Computed values

Crystal, Space group, Case, Functional, Remark, Result, observed
InIr24Ni11, Pmmm, -, DFT (r2SCAN), -, incompressibility 313 GPa, -
chalcopyrite AgGaTe2, -, -, r2SCAN+rVV10, -, atomic volume 30.1 Å³/atom, volume = 29.51 Å³/atom (diffraction)
Ni3Pb2Sn, P-3m1, -, DFT (r2SCAN), -, enthalpy of formation 0.02 eV/atom, -
Pr2HfS5, Pnma, -, hybrid DFT (HSE06), 4f levels left out, calculated band gap Eg 1.79 eV, -
Mg3N4W, Pmn2_1, -, hybrid DFT (HSE06), -, calculated direct gap Eg^dir 4.44 eV, -
Ra3SnSi3Se, Pnma, -, r2SCAN+rVV10, -, atomic volume 34.8 Å³/atom, -
Co2LaO8PrSrTh, Pma2, -, hybrid DFT (HSE06), -, enthalpy of formation -2.89 eV/atom, -
AsIr2Th, Cmcm, -, DFT (r2SCAN), -, atomic volume 19.3 Å³/atom, -
CsIr4Si4Y, P4/mmm, (001) surface, DFT (r2SCAN), -, surface energy γ 0.35 J/m², -
AuGa16Os6Sc6, Fm-3m, -, DFT (r2SCAN), -, incompressibility 132 GPa, -
Ba2Pt, P4_2/mnm, -, DFT (r2SCAN), -, atomic volume 43.7 Å³/atom, -
AsCs3GeLi2P2, P-1, -, rev-vdW-DF2, -, enthalpy of formation -0.54 eV/atom, -
O6Th2Zr, C2/c, -, DFT (r2SCAN), -, calculated density 8.77 g/cm^3; ΔE vs. competing phases 79 meV/atom; cohesion energy 7.81 eV/atom, -
Zr2IrAu3, Amm2, "(100) surface, sites: 2", "RPA, on RPBE's structures", -, E_ads^RPA(CO) -1.66 eV, -
KNa7(C2O4)4, P1, -, r2SCAN+rVV10, -, calculated density 2.42 g/cm^3, -
O4Si3, C2, "neutral V_Si, Si-rich", DFT (r2SCAN), -, energy of formation 3.49 eV, -